Calculated properties

PBEsol+D3 run on BaSrAt4 (P-3m1), 1 + 1 superlattice finished: conduction-band effective mass = 0.22 mₑ
r2SCAN+rVV10 run on BaSrNi2Zn2Ge4 (C222) finished: average volume per atom = 19.1 Å^3/atom
r2SCAN run on hafnium germanate (I41/amd) finished: average volume per atom = 11.5 Å^3/atom [lab value: HfGeO4 (I41/a): volume = 10.34 Å³/atom (diffraction)]
PET-MAD-S 1.6 (machine-learned potential) run on LaCuAuGa2 (I-4m2) finished: average volume per atom = 19.4 Å^3/atom